At the r2SCAN level, Cu1 O8 P2 Sr2 (C2/m, No. 12) (remark: not the ground state) shows a lattice parameter a of 11.54 Å, a b-axis length of 5.081 Å and a unit-cell parameter c of 6.577 Å. Measurements on it find a = 11.515, b = 5.075, c = 6.574 Å (on the paper's own axes).